Simulation summary

beta-indium monoselenide, biaxially strained by +1.5% in the (0001) plane, cell otherwise fixed by PBE+D3(BJ) (remark: without LO-TO splitting) -> highest zone-center phonon 217 cm-1 [measured: unstrained InSe (P63/mmc): highest zone-centre phonon 226.7 cm⁻¹ (single crystal, Raman)]
Ga2Al2SbAs3 (#42) by GW (G0W0 from PBE) -> computed band gap 1.21 eV
Pb2HfTiO6 (P4mm) by DFT-PBE (remark: doubtful: it includes the strain energy of another functional's geometry) -> energy relative to the Pmm2 structure -5.35 meV/atom
Pd4SnN4 (#215) by PET-OMat-S (machine-learned potential) -> lowest optical phonon at the zone centre (negative if imaginary) -107.1 cm⁻¹
famatinite-type Cu3AsSe4, [001] axis strained uniaxially by -0.75% by DFT-PBEsol -> density of states within about 0.2 eV of the Fermi level 0.324 states/eV per atom, energy relative to the unstrained cell 0.147 meV/atom, uniaxial stress, positive in tension -0.300 GPa
TiIrSi2 (#11), biaxially strained by +2% in the (001) plane, cell otherwise fixed by DFT-PBEsol -> density of states within about 0.2 eV of the Fermi level 0.546 states/eV per atom, energy relative to the unstrained cell 13.99 meV/atom, mean in-plane stress, positive in tension 7.862 GPa
cubic neodymium aluminate by r²SCAN+rVV10 -> magnetic moment 0.60 μB/atom
HfGe2SiO8 (#35) by revPBE -> hole mass (harmonic mean over directions) 1.619 m_e